First-principles data

Q: What does GGA-PBE give for Ba3Ca3InBiO2 (#115)?
A: The average volume per atom is 28.6 A^3/atom.

In experiments on Au (P63/mmc), the volume is 17.77 Å³/atom (diffraction).
Task: estimate the SevenNet-l3i5 (machine-learned potential) result for hcp Au (#194).
Answer: average volume per atom 18.2 A^3/atom

Q: What does AM05 give for ZrSi3O8 (#156)?
A: The average volume per atom is 20.2 A^3/atom.

Q: What does PET-OMat-S (machine-learned potential) give for LiScF4 (#166) (at 7.5 GPa)?
A: The average volume per atom is 10.4 A^3/atom.